Simulation summary

We ran DFT (PBE) on GeSi2O6 (C2) and found that its calculated min. direct gap is 4.741 eV.
We ran DFT (PBE) on a sheet of W4S3O5 and found that its calculated min. direct gap is 1.844 eV.
When ordered Sn0.5Si0.5O2 (P-3m1) (lattice fixed to that of GeSiO4) is calculated with r2SCAN meta-GGA, the calculated min. direct gap is 3.702 eV.
We ran WC on a sheet of Sc2BiSbSe4Te2 (-2% biaxial strain in its plane) and found that its calculated min. direct gap is 1.320 eV.
We ran r²SCAN+rVV10 on CdGeO2Br2 (Pmm2) (at 6 GPa) and found that its calculated min. direct gap is 0.815 eV.
When rutile tin dioxide (P4_2/mnm) is calculated with LAK, the calculated min. direct gap is 1.681 eV. Experimentally, SnO2 (P42/mnm) has a band gap of 3.6 eV (0 K).
We ran r2SCAN meta-GGA on Lu4Ti3O12 (R-3) (-3% (0001) biaxial strain) and found that its calculated min. direct gap is 3.571 eV.
We ran HSE06@PBE on sodium bismuth sulfide (NaBiS2) (Fdd2) and found that its calculated min. direct gap is 1.440 eV. In experiments on NaBiS2 (alloy, Fm-3m), the band gap is 1.4 eV (nanostructure, optical absorption).
We ran PBEsol+D3(BJ) on SnGeO3 (Cm) (remark: doubtful: the gap is so narrow that the bands may be crossed or inverted) and found that its calculated min. direct gap is 0.299 eV.
When germanium dioxide (GeO2) (I4_1/amd) (lattice fixed to that of TiO2) is calculated with DFT (PBEsol), the calculated min. direct gap is 1.821 eV. In the lab, unstrained GeO2 (rutile, P42/mnm) shows an optical gap of 5.35 eV (direct-allowed transition).
When HfZrSi2O8 (C222) is calculated with HSEsol, the calculated min. direct gap is 5.240 eV.
When Sc4Al3N7 (R-3m) is calculated with HSE06 hybrid DFT, the calculated min. direct gap is 2.844 eV.
We ran HSE06 hybrid DFT on a nanosheet of Hf2ZrS5Se and found that its calculated min. direct gap is 1.894 eV.
When LaBiAl2O6 (I-42m) (under uniaxial strain of +0.75% in the [100] direction) is calculated with DFT-LDA, the calculated min. direct gap is 2.294 eV.
When In2GaYN4 (Pm) (under uniaxial strain of -2% in the [001] direction) is calculated with GW (G₀W₀@PBE), the calculated min. direct gap is 1.343 eV.
We ran DFT (PBEsol) on monoclinic hafnium oxide (+1.2% (001) biaxial strain) and found that its calculated min. direct gap is 4.012 eV. Experiment gives unstrained HfO2 (monoclinic, P21/c) a smallest direct gap of 5.61 eV (powder, 300 K, diffuse reflectance).